DFT results

formula	symmetry	system	measured	method	remark	result
B2 CoHf	-	-	-	PBEsol+DMFT	not the ground state	largest lasting moment of a d shell in the paramagnet 0.510 μB; largest instantaneous moment of a d shell 1.497 μB; mass enhancement of the quasiparticles 1.771
SnHfSiGeO7	P1	-	-	PBEsol	-	volume 13.1 Å³/atom
Ba2AlSi	Amm2	-	-	PBEsol	-	formation energy -0.33 eV/atom
TiV2C2	R-3m, no. 166	-	-	optB88-vdW	doubtful: it includes the strain energy of another functional's geometry	formation energy -0.73 eV/atom
Te2SeSO8	Cm, no. 8	+1% biaxial strain in the (010) plane	-	PET-OMat-S (machine-learned potential)	-	volume 16.7 Å³/atom
HfW2N	Cmmm, no. 65	-	-	PBEsol	-	density of states within about 0.2 eV of the Fermi level 0.707 states/eV per atom; mean Fermi velocity 3.542 10⁵ m/s; Drude plasma energy (mean over directions) 4.921 eV; resistivity times mean free path, ρλ (mean over directions) 9.838 10⁻¹⁶ Ω m²
Y3Ir2CuAl3	P-62m	on the lattice of Y3Ni2CuAl3	-	HISS	-	density of states within about 0.2 eV of the Fermi level 0.407 states/eV per atom
MgZn2Sb2	P-3m1, no. 164	-	-	MS2	-	density of states within about 0.2 eV of the Fermi level 0.177 states/eV per atom
Ba2Rh2Zn	R-3m, no. 166	-2.4% biaxial strain in the (0001) plane	-	PET-OMat-S (machine-learned potential)	-	volume 32.8 Å³/atom
BaPdInSi2	I4mm, no. 107	-	-	r²SCAN	-	calculated band gap 0.00 eV
In2Ga2Al3N7	R3m, no. 160	-	-	PET-OMat-S (machine-learned potential)	-	elastic constant C44 77.47 GPa; Poisson's ratio (Hill average) 0.257; Vickers hardness (empirical estimate) 13.73 GPa; longitudinal speed of sound in a polycrystal 7.299 km/s; transverse speed of sound in a polycrystal 4.172 km/s; elastic Debye temperature 595.5 K
Nb2Tl	I4/mmm, no. 139	-	-	PBEsol	-	formation energy 0.18 eV/atom
Mg2RhAu4	I4/mmm, no. 139	-	-	PET-OMat-S (machine-learned potential)	-	bulk modulus 105 GPa
WNbGeSi3	Cm, no. 8	-	-	HSE06	-	density of states within about 0.2 eV of the Fermi level 0.213 states/eV per atom
NbRuNiCu	Pmmm, no. 47	-	-	TM	-	formation energy -0.16 eV/atom
FeRu3Ga12	Amm2, no. 38	-	-	PBEsol	-	shear modulus (Hill average) 69.47 GPa; Young's modulus (Hill average) 174.9 GPa; highest zone-centre vibration of the computed cell 328.2 cm⁻¹; energy of mixing from FeGa3 and RuGa3 in the P42/mnm structure 4.478 meV/atom; Poisson's ratio (Hill average) 0.259; longitudinal speed of sound in a polycrystal 5.388 km/s
V3Zn6Al2Ga	C2/m, no. 12	-	-	r²SCAN	-	density 6.747 g/cm³; mean distance to the nearest neighbour 2.655 Å; lattice constant a 9.392 Å; lattice constant b 5.324 Å; lattice constant c 6.585 Å; β of the conventional cell 91.48 °
ZnInGe3	Cm, no. 8	-	-	PBEsol	-	formation energy 0.15 eV/atom
MoZrSnSe6	R3, no. 146	-	-	rVV10	-	volume 25.6 Å³/atom
YAgO2	P63/mmc	-	-	MGGAC	-	calculated smallest direct gap 3.368 eV
BaCu2Ni	R3m, no. 160	-	-	r²SCAN	-	density 6.539 g/cm³; mean distance to the nearest neighbour 2.557 Å; lattice constant a 4.196 Å; lattice constant c 16.14 Å; mean distance from the Cu site to its 6 nearest neighbours 2.448 Å
CoPdAgIn	Pmmm	-	-	optB88-vdW	doubtful: it relaxed to a cell whose proportions differ from the given one's by over 8%	net magnetic moment 0.26 μB/atom
CrRh2	P63/mmc, no. 194	+2% biaxial strain in the (11-20) plane, other dimensions held	-	LDA	-	density of states within about 0.2 eV of the Fermi level 0.821 states/eV per atom; energy relative to the unstrained cell 21.10 meV/atom; mean in-plane stress, positive in tension 12.79 GPa
ZnGeN2	I-42d, no. 122	-1% biaxial strain in the (001) plane	unstrained ZnGeN2 (Pna21): band gap 3.2 eV (powder, diffuse reflectance at room temperature)	LDA	-	calculated band gap 1.92 eV
TiAuZn	P63/mmc	-	-	PBEsol	-	volume 15.8 Å³/atom
Mg2Cd3Se3Te2	R3m, no. 160	-3.6% uniaxial strain along [0001]	-	r²SCAN	-	lowest optical phonon at the zone centre (negative if imaginary) 22.01 cm⁻¹
La2RhTe	R-3m, no. 166	-	-	PET-OMat-S (machine-learned potential)	-	volume 30.5 Å³/atom
La2RhSe	P4/mmm, no. 123	-	-	MACE-MPA-0 (machine-learned potential)	without LO-TO splitting	highest zone-center phonon frequency 152 cm-1
TiBiS2	P-6m2, no. 187	+5.4% shear strain between [11-20] and [0001]	-	SCAN	-	net magnetic moment 0.23 μB/atom
Zn2Hg2SSeTe2	Cmm2, no. 35	-	-	TASK	-	hole mass (harmonic mean over directions) 0.177 m_e
Cs2AuCdI	P4/nmm	at 4 GPa	-	PBEsol+D3	doubtful	density of states within about 0.2 eV of the Fermi level 0.232 states/eV per atom
V2FePd5	I4/mmm, no. 139	-	-	SevenNet-0 (machine-learned potential)	-	bulk modulus 165 GPa